ordered Mg0.6Zn0.4O (Immm) / PBE0@PBE / calculated direct band gap: 5.012 eV
4H-SnS2, nanosheet, layer count 1 / DFT (LDA) / calculated direct band gap: 1.656 eV [expt.: bulk SnS2 (CdI2 type (C6), P-3m1): smallest direct gap = 2.88 eV (direct transition, optical absorption)]
MoSSe (P-3m1), nanosheet, number of layers: 2 / PBE0@PBE / calculated direct band gap: 2.232 eV
ordered Hf0.5Zr0.5O2 (P21), (100) facet, 5.1-Å-thick slab / DFT-PBE / calculated direct band gap: 3.546 eV
BiSi2NbO8 (I-4m2), (100) facet, 6.9-Å-thick slab / PBE0@PBE / calculated direct band gap: 4.486 eV
24H-CdI2, nanosheet, number of layers: 3 / PBE0@PBE / calculated direct band gap: 4.142 eV [expt.: CdI2 (P63mc): smallest direct gap = 3.8 eV (at an unstated temperature, by optical reflectivity, on a single crystal)]
BiSbSTe2 (R3m), nanosheet, number of layers: 2 / PBEsol+D3(BJ) / calculated direct band gap: 0.416 eV
wurtzite GeC / HSE06@PBE / calculated direct band gap: 3.732 eV
BaMoS4 (I41/a), (001) facet, 8.1-Å-thick slab / DFT-PBEsol / calculated direct band gap: 1.256 eV
ordered GaAs0.5Sb0.5 (P3m1), (11-20) facet, 8.4-Å-thick slab / r2SCAN+D3(BJ)-ATM / calculated direct band gap: 1.534 eV [expt.: bulk GaAs0.5Sb0.5 (alloy, F-43m): band gap = 0.81 eV]
Si3Ge2Sn (P3m1), (11-20) facet, H-capped slab of thickness 8.1 Å / HSE03 / calculated direct band gap: 1.620 eV
ordered In0.5Ga0.5Se (Cm), nanosheet, number of layers: 4 / HSE06@PBE / calculated direct band gap: 2.157 eV